LiOH (P4/nmm), +2% biaxial strain in the (001) plane, other dimensions held by PBE+D3(BJ) (remark: without LO-TO splitting) -> highest optical phonon frequency at Γ 3773 cm-1; vs expt.: unstrained LiOH (P4/nmm): highest zone-centre phonon 3678 cm⁻¹ (powder, infrared absorption)
theta-Al₂O₃ (C2/m) by PBE (remark: without LO-TO splitting) -> highest optical phonon frequency at Γ 803 cm-1; vs expt.: Al2O3 (corundum, R-3c): highest zone-centre phonon 751 cm⁻¹ (ceramic, Raman backscattering)
HfZr₃N₄ (Cmmm) by SevenNet-0 (machine-learned potential) (remark: without LO-TO splitting) -> highest optical phonon frequency at Γ 482 cm-1
Ag₂ScAlO₄ (P3̄m1) by SevenNet-0 (machine-learned potential) (remark: without LO-TO splitting) -> highest optical phonon frequency at Γ 678 cm-1
SiGe (Pmma) by MACE-MPA-0 (machine-learned potential) (remark: without LO-TO splitting) -> highest optical phonon frequency at Γ 413 cm-1; vs expt.: Si0.5Ge0.5 (diamond-type random alloy, Fd-3m): highest zone-centre phonon 490 cm⁻¹ (film, 300 K, Raman scattering)
ScAlN₂ (P4/mmm), -1% uniaxial strain parallel to [100] by PET-OMat-S (machine-learned potential) (remark: without LO-TO splitting) -> highest optical phonon frequency at Γ 627 cm-1
BeGeAs₂ (R3m) by LDA (remark: doubtful; without LO-TO splitting) -> highest optical phonon frequency at Γ 557 cm-1
Ga₂PSb (R3m), in the unit cell of In₂PSb by PBE (remark: without LO-TO splitting) -> highest optical phonon frequency at Γ 252 cm-1
RuNiCu (P3m1) by SevenNet-0 (machine-learned potential) (remark: without LO-TO splitting) -> highest optical phonon frequency at Γ 260 cm-1
CdZnTe₂ (P3m1) by MACE-MPA-0+D3(BJ) (machine-learned potential) (remark: without LO-TO splitting) -> highest optical phonon frequency at Γ 169 cm-1
LuCuNBr (P3m1) by PBE (remark: without LO-TO splitting) -> highest optical phonon frequency at Γ 588 cm-1
MoSeTe (P3̄m1), biaxial ε∥ = +3%, (0001) plane by LDA (remark: without LO-TO splitting) -> highest optical phonon frequency at Γ 314 cm-1
MgTiAgTl (F4̄3m), in the unit cell of MgHfAgTl by PET-OMat-S (machine-learned potential) (remark: without LO-TO splitting) -> highest optical phonon frequency at Γ 182 cm-1
Na₁₂In₂CuAgO₈ (Amm2) by MACE-MPA-0 (machine-learned potential) (remark: without LO-TO splitting) -> highest optical phonon frequency at Γ 589 cm-1
CdZnIn₄O₈ (F4̄3m) by PBEsol (remark: without LO-TO splitting) -> highest optical phonon frequency at Γ 615 cm-1
InAlTe₂ (R3̄m) by PET-MAD-S 1.6 (machine-learned potential) (remark: without LO-TO splitting) -> highest optical phonon frequency at Γ 265 cm-1